First-principles data

PET-MAD-S 1.6 (machine-learned potential) predicts that ordered Ga0.5Al0.5Sb [P-4m2] has a V/N of 29 Å^3/atom.
DFT (r2SCAN) gives Sb substituting for As in BaCu2As2 [I4/mmm] (1 in 10) a DOS within ~0.4 eV of EF of 0.434 states/eV per atom.
DFT (PBE) predicts that Mg9Zn2CdO12 [C2/m] has a V/N of 10 Å^3/atom.
DFT (r2SCAN) gives a sheet of C (remark: doubtful) a vacuum work function of 4.3 eV.
PW91 predicts that LaYGa2O6 [R32] has a V/N of 12 Å^3/atom.
DFT (PBE) gives Si substituting for In in zinc-blende InAs [F-43m] (3.7% Si) a calculated energy gap between occupied and unoccupied states of 0.000 eV.
PET-OMat-S (machine-learned potential) predicts that the neutral point defect V_Ti (site 2 of 2) in BaSr2Ti2SnO9 [P3m1] (30-atom cell, from the pure elements) has an energy of formation of 14.2 eV.
AM05 gives a MoN(11-20) slab [P6_3/mmc] (5.7 Å film) a DOS within ~0.2 eV of EF of 0.571 states/eV per atom.
PET-MAD-S 1.6 (machine-learned potential) predicts that the (100) surface of TaNbN2 [Imm2] (8.9 Å film) has an E_surf of 3.4 J m-2.
DFT (PBE) gives a Fe2CoPd(110) slab [P4/mmm] (7.8 Å film) an avg. NN distance rNN of 2.458 Å, a slab thickness between the outermost nuclei of 5.902 Å and a closest atom–atom distance of 2.377 Å.
PET-OMat-S (machine-learned potential) gives the neutral point defect Fe_Co in B2 CoFe [Pm-3m] (32-atom cell, Co-rich) an energy of formation of 0.1 eV.
DFT (r2SCAN) gives B2 YIr [Pm-3m] (remark: doubtful) a DOS within ~0.2 eV of EF of 0.212 states/eV per atom and an average Fermi velocity of 2.303 10⁵ m/s.
DFT (r2SCAN) predicts that SnSi2 [Cm] (remark: doubtful) has a DOS within ~0.4 eV of EF of 0.062 states/eV per atom.
DFT (PBEsol) predicts that a CoCuSi2(100) slab [Pmn2_1] (8.5 Å film) has a DOS within ~0.2 eV of EF of 0.442 states/eV per atom.
DFT (PBE) gives the neutral point defect V_C in AlWCN [P3m1] (36-atom cell) a mean radial displacement of the defect's first coordination shell (positive outward) of -0.160 Å and a largest displacement magnitude among host-lattice atoms of 0.208 Å.
DFT (r2SCAN) predicts that the neutral point defect Te_Se (site 1 of 2) in a sheet of MoSeTe (36-atom cell, from the pure elements) has an energy of formation of 0.5 eV.
PBE+D3(BJ) gives Sb2S3 [C2/m] a V/N of 24 Å^3/atom. Experimentally, Sb2S3 (Pnma) has a volume of 24.37 Å³/atom (diffraction).
DFT (PBE) gives a GaSb-I(110) slab (8.6 Å film) an E_vac − E_CBM of 3.8 eV. As measured, it has an electron affinity of 4.06 eV (single crystal, (110) face, photoelectric threshold minus gap).
DFT (PBEsol) gives the neutral point defect Li_i in chalcopyrite ZnSiAs2 [I-42d] (32-atom cell) a largest displacement magnitude among host-lattice atoms of 0.096 Å.
DFT (r2SCAN) gives an ordered Zr0.5Ti0.5N(11-20) slab [P-6m2] (4.6 Å film) a DOS within ~0.2 eV of EF of 0.699 states/eV per atom.
HSE06@PBE gives a 2D form of ordered Sn0.5Ge0.5Se [P2_1/m] (1 layer) a calculated bandgap energy of 1.2 eV.
DFT (PBEsol) gives a MnCoGe2(100) slab [C2/m] (5.5 Å film) a DOS within ~0.2 eV of EF of 0.609 states/eV per atom, a spin polarization ratio near the Fermi energy of -26.66 % and a max. atomic spin moment ms of 3.157 Bohr magnetons.
PET-MAD-S 1.6+D3(BJ) (machine-learned potential) gives TiPt2S2Se4 [Cm] a V/N of 21 Å^3/atom.
PBE+D3 gives the point defect P_Se (site 1 of 3) in ordered GeS0.5Se1.5 [P3m1] (1 in 12) a substitution energy E_sub of 1.3 eV.